Computed values

Task: estimate the PBEsol result for ordered BeSe0.4Te0.6 [I-4m2] (remark: without LO-TO splitting).
Answer: highest Γ-point phonon frequency 564 1/cm

Task: estimate the HSE06 result for CaInO2Cl [C2/m] (remark: without LO-TO splitting).
Answer: highest Γ-point phonon frequency 592 1/cm

Task: estimate the rVV10 result for HfSn2Se6 [R-3] (+2.4% uniaxial strain along [11-20]) (remark: without LO-TO splitting).
Answer: highest Γ-point phonon frequency 205 1/cm

Task: estimate the r2SCAN result for CaCu4In [F-43m] (remark: without LO-TO splitting).
Answer: highest Γ-point phonon frequency 249 1/cm

Q: What does PBEsol give for CoMoN2 [P6_3mc] (remark: without LO-TO splitting)?
A: The highest Γ-point phonon frequency is 800 1/cm.

Task: estimate the SevenNet-0 (machine-learned potential) result for Gd3ScO [Pm-3m] (at 3 GPa) (remark: not the ground state; without LO-TO splitting).
Answer: highest Γ-point phonon frequency 173 1/cm

Q: What does r2SCAN give for PbSiN2 [I-42d] (remark: without LO-TO splitting)?
A: The highest Γ-point phonon frequency is 973 1/cm.

Q: What does r2SCAN give for ScCuCoGa [F-43m] (on the lattice of ScIrCoGa) (remark: without LO-TO splitting)?
A: The highest Γ-point phonon frequency is 285 1/cm.

Task: estimate the HSE06 result for Ag3VS3Se [R3m] (remark: without LO-TO splitting).
Answer: highest Γ-point phonon frequency 415 1/cm

Task: estimate the PBEsol result for Cd2Be2SSe3 [Amm2] (remark: without LO-TO splitting).
Answer: highest Γ-point phonon frequency 503 1/cm

Task: estimate the r2SCAN+D3(BJ) result for Rb2HfFBr5 [I4mm] (remark: without LO-TO splitting).
Answer: highest Γ-point phonon frequency 564 1/cm

Q: What does GFN1-xTB (tight binding) give for r-boron nitride [R3m] (at 3 GPa) (remark: without LO-TO splitting)?
A: The highest Γ-point phonon frequency is 1269 1/cm.
Measurements on BN (rhombohedral, ABC stacking, R3m) at ambient pressure find a highest zone-centre phonon of 1366 cm⁻¹ (powder, Raman spectroscopy).

Q: What does MACE-MPA-0 (machine-learned potential) give for In3YSb2Te6 [Cm] (remark: without LO-TO splitting)?
A: The highest Γ-point phonon frequency is 156 1/cm.

Q: What does HSE06 give for AgTeF6 [Fm-3m] (+2.4% biaxial strain in the (111) plane) (remark: without LO-TO splitting)?
A: The highest Γ-point phonon frequency is 496 1/cm.

Q: What does PET-OMat-S (machine-learned potential) give for HfCu3S4 [P-43m] (remark: without LO-TO splitting)?
A: The highest Γ-point phonon frequency is 385 1/cm.

Task: estimate the HSE06 result for Li2SiSSe2 [Cmc2_1] (remark: without LO-TO splitting).
Answer: highest Γ-point phonon frequency 486 1/cm